Calculated properties

According to PBE+D3(BJ), CdIn₂HfO₄ (cadmium indium hafnium oxide) (P3̄m1) has a mean atomic volume of 17.7 A^3/atom.
Measurements on unstrained Cu3SbS4 (I-42m) find a volume of 19.55 Å³/atom (diffraction). At the MACE-MPA-0 (machine-learned potential) level, famatinite Cu₃SbS₄ ((001) in-plane biaxial strain of +1.5%) shows a mean atomic volume of 20.1 A^3/atom.
At the LDA level, Mo1 N3 P1 (Amm2) shows a mean atomic volume of 13.1 A^3/atom.
According to PBE, Ba1 Bi1 Na1 Nb1 O6 (F4̄3m) (at 16 gigapascals) has a mean atomic volume of 13.8 A^3/atom.
In experiments on BaF2 (Fm-3m), the volume is 19.86 Å³/atom (diffraction). At the PBEsol level, BaF₂ (barium fluoride) (P6̄2m) shows a mean atomic volume of 17.3 A^3/atom.
According to GFN1-xTB (tight binding), Si2GeSn (Cm) has a mean atomic volume of 24.6 A^3/atom.
At the PBE+D3 level, Al4 As1 Sb3 (Amm2) ((001) in-plane biaxial strain of +1.6%) shows a mean atomic volume of 28.5 A^3/atom.
At the PBEsol level, the W-Mo compound W₃Mo (P2/m) shows a mean atomic volume of 15.6 A^3/atom.